First-principles data

compound & symmetry & case & functional & remark & result & experiment \\
\hline
Y$_2$NiGe(010) surface & P2$_1$/m, monoclinic & 4.1 Å film & r2SCAN+rVV10 & - & ionization energy 3.06 eV & - \\
TaNb$_2$Ir & P4$_2$/mmc, tetragonal & neutral N at an interstitial site, 32-atom cell & LDA & - & density of states within about 0.4 eV of the Fermi level 0.688 states/eV per atom & - \\
BaAu2 & I41/amd & (100) surface, 8.9 Å film & r2SCAN+SOC & doubtful: it includes the strain energy of another functional's geometry & surface energy 0.75 J/m² & - \\
Mg$_2$RhAu & P4/mmm, tetragonal & - & r2SCAN+SOC & - & density of states within about 0.4 eV of the Fermi level 0.271 states/eV per atom & - \\
RaPdO$_2$ & Cmcm, orthorhombic & N-on-O substitution, 1 in 16 & HSE06 & - & calculated widest gap near the Fermi level 1.500 eV; calculated gap between filled and empty levels 1.500 eV; net spin moment of the cell 1 μB; largest spin moment on one atom 0.616 μB & - \\
InGa$_4$N$_5$ & Imm2, orthorhombic & - & TASK & - & calculated widest gap near the Fermi level 1.936 eV; calculated gap between filled and empty levels 1.936 eV & InGa4N5 (alloy, P63mc): band gap 2.58 eV (film, 51 nm, band-edge photoluminescence peak) \\
TlCl & Fm$\bar{3}$m, cubic & - & HSE06 & - & volume 34.5 Å³ per atom & TlCl (Pm-3m): volume 29.68 Å³/atom (diffraction) \\
HgIn$_4$P$_4$S & R3m, rhombohedral & - & revTPSS & - & electron effective mass 0.05 electron masses & - \\
ZrNi$_2$Ga & - & (110)-oriented slab, about 8 Å thick & WC & - & density of states within about 0.2 eV of the Fermi level 0.610 states/eV per atom & - \\
LaYGe$_3$(001) surface & Cmcm, orthorhombic & 8.0 Å film & r2SCAN & - & mean distance to the nearest neighbour 2.747 Å; distance between the film's outermost nuclei 6.527 Å; shortest distance between two atoms 2.480 Å & - \\
TiFeAs & P$\bar{6}$2m, hexagonal & - & HSE06 & - & formation energy -0.33 eV per atom & - \\
Zr$_2$TiO$_6$(100) surface & P4$_2$/mnm, tetragonal & 9.5 Å film & HISS & - & calculated band gap 5.49 eV & - \\
Ag$_2$Cr$_2$SnS$_6$ & C2/m, monoclinic & - & TASK & - & magnetic moment 0.55 μB per atom & - \\
Sc$_2$Se$_2$Te(100) surface & Immm, orthorhombic & 5.9 Å film & r2SCAN & - & surface energy 0.96 J/m² & - \\
SnSiGe$_2$ & C222, orthorhombic & - & RS-DDH & - & calculated widest gap near the Fermi level 0.621 eV; calculated gap between filled and empty levels 0.621 eV & - \\
Cs$_2$GeBr$_5$I & I4mm, tetragonal & - & PBEsol & - & elastic constant C44 8.02 GPa; highest zone-centre vibration of the computed cell 215.2 cm⁻¹; Poisson's ratio (Hill average) 0.271; longitudinal speed of sound in a polycrystal 2.041 km/s; transverse speed of sound in a polycrystal 1.145 km/s; elastic Debye temperature 115.9 K & - \\